DFT results

[DFT-LDA] elemental bromine (Br) in #217: cell volume per atom = 43.9 Å³ per atom; vs lab value: Br (Cmce): volume = 32.25 Å³/atom (80 K, diffraction)